First-principles data

- CO2 (P6222): LDA mean atomic volume 7.9 Å^3/atom [measured: CO2 (Pa-3): volume = 14.82 Å³/atom (150 K, diffraction)]
- ZnCa$_{2}$N$_{2}$ (I4/mmm, #139), +0.8% (001) biaxial strain: PBEsol calculated lowest direct bandgap 1.037 eV [measured: unstrained ZnCa2N2 (crystalline ZnCa2N2, I4/mmm): smallest direct gap = 1.9 eV (powder)]
- Al$_{2}$InP$_{3}$ (P3m1, #156), -2.4% (0001) biaxial strain: PBE mean atomic volume 22.1 Å^3/atom
- NiIrCo$_{2}$As$_{2}$ (P$\bar{6}$2m, #189), +2% (0001) biaxial strain: PBE lattice strain perpendicular to the (0001) planes -3.963 %
- WS3 (P4/nmm): rev-vdW-DF2 calculated band gap 0.00 eV
- Pt$_{2}$ThGe$_{2}$ (P4/nmm, #129): optB86b-vdW (remark: doubtful: it includes the strain energy of another functional's geometry) E$_{form}$ -0.93 eV per atom
- NiCoSi$_{2}$ (P2$_{1}$, #4), uniaxial [100] strain of -3%: revPBE density of states within about 0.2 eV of the Fermi energy 0.393 states/eV per atom
- ordered Ta$_{0.25}$Nb$_{0.75}$S$_{2}$ (R3m, #160): PBE+D3(BJ) mean atomic volume 18.6 Å^3/atom
- L12 Cu$_{3}$Au (Pm$\bar{3}$m, #221), shear strain of +1.5% between the [110] and [001] directions: EAM (force field) E$_{strained}$ − E$_{unstrained}$ 0.712 meV/atom, shear stress component 1.169 GPa
- carbon (C), two-dimensional crystal, uniaxial ΔL/L$_{0}$ = +1.5% along the in-plane direction orthogonal to a shortest lattice vector: PBEsol mean nearest-neighbor separation 1.424 Å, thickness excluding van der Waals radii 0.000 Å, min. C–1NN distance 1.424 Å, distance from carbon to the furthest atom in its first coordination sphere 1.437 Å, transverse in-plane strain ε$_{trans}$ -0.254 %
- ScZn3C2 (P6/mmm): PET-OMat-S (machine-learned potential) (remark: without LO-TO splitting) highest-frequency Γ mode without LO–TO splitting 458 1/cm
- SnSiS4 (C2): PBEsol calculated density 2.856 g/cc, mean nearest-neighbor separation 2.200 Å, lattice parameter a 5.609 Å, b-axis lattice constant 11.09 Å, cell length c 10.30 Å, β (conventional cell) 92.85 °
- Co$_{4}$Mn$_{2}$GeSb (R$\bar{3}$m, #166), -3% equibiaxial strain in (0001), other strain components zero: LDA highest spin magnetic moment among all atomic sites 2.878 μ_B, E$_{strained}$ − E$_{unstrained}$ 35.70 meV/atom, average in-plane stress (tensile positive) -17.33 GPa
- ordered Hf$_{0.5}$Ti$_{0.5}$S$_{2}$ (P$\bar{3}$m1, #164), +2% (0001) biaxial strain: MACE-MPA-0+D3(BJ) (machine-learned potential) E$_{strained}$ − E$_{unstrained}$ 8.564 meV/atom, average in-plane stress (tensile positive) 3.242 GPa
- tiemannite (mercury selenide), +0.75% (001) biaxial strain: PET-OMAD-S (machine-learned potential) mean atomic volume 28.9 Å^3/atom [measured: unstrained HgSe (F-43m): volume = 27.98 Å³/atom (diffraction)]
- NaBiF4 (R-3m): LDA (remark: doubtful) m$_{h}$* (harmonic average over directions) 3.717 m_0
- Y$_{2}$GeSiO$_{7}$ (Cm, #8): MACE-MPA-0 (machine-learned potential) mean atomic volume 14.0 Å^3/atom
- CuTi (P4/nmm, #129): LDA softest optical mode frequency at q = 0 (negative if unstable) 187.7 1/cm
- InSc$_{2}$N$_{3}$ (C2/m, #12), -1.6% (001) biaxial strain: LDA distance from nitrogen to the furthest atom in its first coordination sphere 2.378 Å, lattice strain perpendicular to the (001) planes 1.153 %
- tin (Sn) (P6$_{3}$/mmc, #194): PBEsol mean nearest-neighbor separation 2.825 Å, lattice parameter a 4.618 Å, cell length c 15.10 Å, average Sn-site bond length (4 nearest neighbors) 2.829 Å
- Li5Sn7 (I4mm): vdW-DF density of states within about 0.4 eV of the Fermi energy 0.454 states/eV per atom
- HgLi$_{3}$ (Pm$\bar{3}$m, #221): PBEsol calculated band gap 0.00 eV
- HgCr2S4 (Fd-3m): LDA net magnetic moment μ 0.85 μB/atom [measured: saturation moment per atom = 0.8571 μB (2 K, SQUID magnetometry)]
- C15 TaV2 (Fd-3m), +2% uniaxial strain along [001], other dimensions held: MACE-MPA-0 (machine-learned potential) (remark: without LO-TO splitting) highest-frequency Γ mode without LO–TO splitting 236 1/cm